First-principles data

baddeleyite titanium(IV) oxide was studied in DFT-PBEsol, where its atomic volume equals 9.6 Å3/atom. Measurements on it find a volume of 8.68 Å³/atom (diffraction).
Within HSE06@PBE, a (11-20) slab of ordered In0.5Ga0.5N (space group No. 160) (d_slab = 10.1 Å) is found to have an EA of 4.52 eV.
ordered PbSe0.25Te0.75 (space group No. 123) was studied in DFT-r2SCAN, where its lattice constant a equals 4.563 Å and its cell length c equals 12.91 Å.
Within rev-vdW-DF2, a 2D sheet of GeSb2SeTe3 (space group No. 160) (number of layers: 1) (remark: doubtful) is found to have an EA of 4.35 eV.
A (11-20) slab of ordered LiTa0.5Nb0.5O3 (space group No. 148) (d_slab = 5.2 Å) was studied in HSE06@PBE, where its EA equals 2.70 eV.
SnO2 (space group P3121) was studied in SevenNet-l3i5 (machine-learned potential), where its atomic volume equals 18.0 Å3/atom. Experiment gives SnO2 (P42/mnm) a volume of 11.92 Å³/atom (diffraction).
Within PBE+D3(BJ), ordered Mg0.25Cd0.5Zn0.125Hg0.125Te (space group No. 44) (remark: doubtful: it includes the strain energy of another functional's geometry) is found to have a mixing energy relative to MgCd2ZnTe4 and MgCd2HgTe4 in the Amm2 structure of 0.275 meV atom⁻¹.
Fe2CoNi (space group P4/mmm) was studied in MACE-MPA-0 (machine-learned potential) (remark: doubtful: the cell is unstable against strain in DFT), where its K0 equals 181 GPa.